{"formula": "Rb2SeCl4IBr", "sg": "I4mm", "xc": "EV93", "hole effective mass (harmonic mean over directions) [m0]": 1.548}
{"formula": "Ag2Pd3Zn", "sg": "P4/mmm", "xc": "r2SCAN", "atomic volume [Å^3/atom]": 15}
{"formula": "Au2CdSiTe4", "sg": "#121", "xc": "PET-OMAD-S (machine-learned potential)", "remark": "without LO-TO splitting", "highest-frequency Γ mode without LO–TO splitting [cm⁻¹]": 327}
{"formula": "Se3Y2", "sg": "#167", "case": "lattice parameters set to Sc2Se3 values", "xc": "HSE06", "theoretical band gap [eV]": 2.6}
{"formula": "Cs2S2Se2Sn2Sr", "sg": "#12", "xc": "TASK", "hole effective mass (harmonic mean over directions) [m0]": 1.236}
{"formula": "InAl2N3", "sg": "P3m1", "case": "+0.75% biaxial strain in the (10-10) plane", "xc": "HISS", "theoretical direct band gap [eV]": 2.773}
{"formula": "KO4Cl", "sg": "I-42m", "xc": "LDA", "formation energy from the elements [eV/atom]": -1.0, "measured": "KO4Cl (Pnma): formation enthalpy = -432.8 kJ/mol, or -0.7476 eV/atom (298.15 K, evaluated thermochemical table)"}
{"formula": "TiNb2WN4", "sg": "Pmm2", "xc": "PET-OMAD-S (machine-learned potential)", "bulk modulus B [GPa]": 300}
{"formula": "ordered ZnS0.25Te0.75", "sg": "#121", "xc": "r2SCAN", "static dielectric constant": 10}
{"formula": "Ga6AlAsSb6", "sg": "Imm2", "case": "+1% uniaxial strain along [100], other dimensions held", "xc": "PBEsol", "remark": "without LO-TO splitting", "highest-frequency Γ mode without LO–TO splitting [cm⁻¹]": 317}
{"formula": "1T-SiTe2", "case": "uniaxial strain ∥ [11-20]: +2%, transverse dimensions constant", "xc": "r2SCAN+D3(BJ)", "mean Fermi velocity ⟨vF⟩ [10⁵ m/s]": 4.750, "energy relative to the unstrained structure [meV/atom]": 2.792, "uniaxial stress (tension positive) [GPa]": 1.595}
{"formula": "AlLiS2", "sg": "#115", "xc": "B3LYP", "theoretical band gap [eV]": 4.8}
{"formula": "ordered Ga0.8Al0.2As", "sg": "#82", "xc": "PBEsol", "hole effective mass (harmonic mean over directions) [m0]": 0.107, "Voigt–Reuss–Hill shear modulus [GPa]": 42.38, "Young's modulus (Voigt–Reuss–Hill average) [GPa]": 105.8, "Poisson's ratio (Hill)": 0.248, "empirically estimated Vickers hardness [GPa]": 6.400}
{"formula": "LiNOSn", "sg": "#160", "xc": "SCAN+rVV10", "atomic volume [Å^3/atom]": 13}
{"formula": "AsPSb2Sc4", "sg": "#10", "xc": "PBEsol", "density of states within about 0.4 eV of the Fermi energy [states/eV per atom]": 0.260, "Voigt–Reuss–Hill shear modulus [GPa]": 45.13, "Young's modulus (Voigt–Reuss–Hill average) [GPa]": 114.9, "Poisson's ratio (Hill)": 0.273, "aggregate compressional wave velocity VP [km s⁻¹]": 5.322, "vt (polycrystal) [km s⁻¹]": 2.973}
{"formula": "CuNb4Sc", "sg": "#123", "xc": "HSE06", "theoretical band gap [eV]": 0.0}
{"formula": "AgAl3Ba2", "sg": "#166", "xc": "rev-vdW-DF2", "atomic volume [Å^3/atom]": 26}
{"formula": "BeSeTe4Zn4", "sg": "#160", "xc": "PBEsol", "bulk modulus B [GPa]": 54}
{"formula": "Ag7Sn", "sg": "Fm-3m", "case": "+1.5% biaxial strain in the (111) plane", "xc": "HSE06", "theoretical band gap [eV]": 0.0}
{"formula": "ordered HgSe0.2Te0.8", "sg": "#44", "xc": "r2SCAN", "calculated density [g/cm³]": 7.724, "average nearest-neighbor distance [Å]": 2.772, "lattice parameter a [Å]": 4.599, "b [Å]": 22.98, "c-axis lattice parameter [Å]": 6.479, "average distance from the Hg site to its 4 nearest neighbors [Å]": 2.814}
{"formula": "As3Cs2Mg4Na2Sb", "sg": "#107", "xc": "optPBE-vdW", "hole effective mass (harmonic mean over directions) [m0]": 0.553, "ΔE_mix vs. P4mm CsNaMg2Sb2 and P4mm CsNaMg2As2 [meV/atom]": -5.205}
{"formula": "FeIr3", "sg": "#139", "xc": "r2SCAN", "formation energy from the elements [eV/atom]": -0.1}
{"formula": "Heusler TiCo2Al", "sg": "Fm-3m", "case": "+2% uniaxial strain along [110], other dimensions held", "xc": "PBEsol", "minimum optical phonon frequency ω_min at the Γ point (imaginary modes negative) [cm⁻¹]": 210.7}
{"formula": "Ca3Mg", "sg": "Pm-3m", "xc": "r2SCAN", "remark": "without LO-TO splitting", "highest-frequency Γ mode without LO–TO splitting [cm⁻¹]": 193}
{"formula": "CaHfN2", "sg": "R-3m", "xc": "r2SCANh", "atomic volume [Å^3/atom]": 13}
{"formula": "Cd2HgMgSe4", "sg": "#25", "xc": "HSE06", "calculated density [g/cm³]": 5.591, "average nearest-neighbor distance [Å]": 2.622, "lattice parameter a [Å]": 4.325, "b [Å]": 8.617, "c-axis lattice parameter [Å]": 6.100, "average distance from the Se site to its 4 nearest neighbors [Å]": 2.644}
{"formula": "AuCu2Pd", "sg": "#160", "xc": "PET-OMat-S (machine-learned potential)", "bulk modulus B [GPa]": 145}
{"formula": "Al2LiO6Ta", "sg": "#58", "xc": "r2SCAN", "remark": "without LO-TO splitting", "highest-frequency Γ mode without LO–TO splitting [cm⁻¹]": 972}
{"formula": "Al5Cu3", "sg": "#42", "xc": "BLYP", "density of states within about 0.2 eV of the Fermi energy [states/eV per atom]": 0.320}
{"formula": "BaLa2Ru", "sg": "R3m", "xc": "MACE-MPA-0 (machine-learned potential)", "atomic volume [Å^3/atom]": 40}
{"formula": "MoCr5", "sg": "C2/m", "xc": "HSE06", "minimum optical phonon frequency ω_min at the Γ point (imaginary modes negative) [cm⁻¹]": 162.6}
{"formula": "CoIn5Lu", "sg": "#123", "xc": "AM05", "atomic volume [Å^3/atom]": 21}